First-principles data

[r²SCAN] Fe₂ThGe₂ (I4/mmm): formation energy = -0.42 eV per atom
[r²SCAN] MnNaSi (P4/nmm): formation energy = -0.09 eV per atom
[r2SCAN+rVV10] AlRbAs₂S₅ (C2): formation energy = -0.76 eV per atom
[PBE] ZrGa₂F₆ (Pnnm): formation energy = -2.80 eV per atom
[PBE] TlNbZr₂ (Fm3̄m): formation energy = 0.06 eV per atom
[HSEsol] BaSiB2Te6 (P1): formation energy = -0.34 eV per atom
[r²SCAN] SrLaCoO4 (I4mm): formation energy = -2.67 eV per atom
[r2SCAN+rVV10] Pd2I5Br (Cc): formation energy = -0.22 eV per atom
[r2SCAN+U] CuNi4O8 (R-3m): formation energy = -0.81 eV per atom
[r2SCAN+rVV10] CoNaSeCl (P4/nmm): formation energy = -1.11 eV per atom
[r2SCAN+rVV10] SnInGeTe (P3̄m1): formation energy = -0.21 eV per atom
[r2SCAN+rVV10] KPt3Br7 (R3): formation energy = -0.53 eV per atom
[r2SCAN+rVV10] BaP₂ (C222₁): formation energy = -0.96 eV per atom
[r2SCAN+U+rVV10] KMnI3 (Pnma): formation energy = -1.16 eV per atom
[r²SCAN] rhombohedral TiBaO₃, no spin: formation energy = -3.41 eV per atom; vs experiment: TiBaO3 (P4mm): formation enthalpy -1659.8 kJ/mol (298 K)
[r2SCAN+rVV10] calcite-type NiCO₃: formation energy = -1.46 eV per atom; vs experiment: formation enthalpy -682.2 kJ/mol (298 K)
[r²SCAN] Li₅O₂F (P3m1): formation energy = -2.23 eV per atom
[PBE] PbFCl-type HoSF: formation energy = -3.00 eV per atom
[r2SCAN+rVV10] UBiTe (P4/nmm): formation energy = -0.81 eV per atom
[r2SCAN+U] Fe₂F₅ (C2): formation energy = -2.51 eV per atom
[r²SCAN] Ba3GaSn5H (P3m1): formation energy = -0.66 eV per atom
[r²SCAN] MnMo₂B₂ (P4/mbm): formation energy = -0.50 eV per atom
[r²SCAN] AgC (P6̄m2): formation energy = 0.92 eV per atom; vs experiment: Ag2C2 (phase not stated): formation enthalpy 84.5 kcal/mol (298 K)
[r2SCAN+rVV10] half-Heusler CoZrSb: formation energy = -0.78 eV per atom
[r²SCAN] Li5CSe2 (Immm): formation energy = -1.06 eV per atom
[r2SCANh] TiHfO₄ (P2/c): formation energy = -3.58 eV per atom; vs experiment: TiHfO4 (orthorhombic alpha-PbO2 type, disordered, Pbcn): formation enthalpy -2034 kJ/mol, or -3.513 eV/atom (powder, 298 K, oxide-melt solution calorimetry with tabulated oxide enthalpies)
[r2SCAN+rVV10] HfCa₂Te₄ (Cmmm): formation energy = -1.46 eV per atom
[r2SCAN+rVV10] ZrHfI₆ (Pmm2): formation energy = -1.06 eV per atom
[r²SCAN] CoZrScSi (Amm2): formation energy = -0.58 eV per atom
[PBE] MnBe3 (Cmmm), no spin: formation energy = 0.07 eV per atom
[PBE] InY₃B (Pm3̄m): formation energy = -0.32 eV per atom
[PBE0] HfBa₂SiO₆ (Fm3̄m): formation energy = -3.12 eV per atom